VHf2TaSi4 in Pmmm, orthorhombic, pressure: 12 GPa by WC → electronic DOS in a window of about ±0.2 eV centered on the Fermi energy 0.459 states/eV per atom
C5H6N2O5 in P-1, triclinic, (001) biaxial strain, ε = -1.2% by r2SCAN+D3(BJ) → a-axis length 5.727 angstrom, b lattice parameter 6.544 angstrom, cell length c 9.513 angstrom, ρ_calc 1.819 g cm⁻³, mean nearest-neighbor separation 1.112 angstrom, d_min(C–first shell) 1.078 angstrom; vs experiment: C5H6N2O5 (P-1): a = 5.899, b = 6.929, c = 9.592 Å (single crystal, 298 K, single-crystal X-ray diffraction, on the paper's own axes)
TiCoPtZn in F-43m, cubic, in the unit cell of TiCoNiZn by MS2 → net magnetization 0.25 μ_B/atom
HfTa3V4 in Cmmm, orthorhombic by MS-PBEl → electronic DOS in a window of about ±0.2 eV centered on the Fermi energy 1.815 states/eV per atom
Ag5Pd3Al in Imm2 by EAM (force field) → V/N 16.0 Å³ per atom
Ag2CuAu9 in C2/m, monoclinic, (100) biaxial strain, ε_∥ = +1.5%, ε_⊥ = 0 by DFT-r2SCAN → mean nearest-neighbor separation 2.851 angstrom, d_min(Ag–first shell) 2.899 angstrom, longest center-to-vertex distance in the Ag coordination polyhedron 2.960 angstrom
AgBC4N4 in P-43m, cubic, (001) biaxial strain, ε = -0.8% by r2SCAN+rVV10 → calculated min. direct gap 4.696 eV
LaIrAg in Imma by PET-MAD-S 1.6 (machine-learned potential) (remark: without LO-TO splitting) → highest-frequency Γ mode without LO–TO splitting 239 cm-1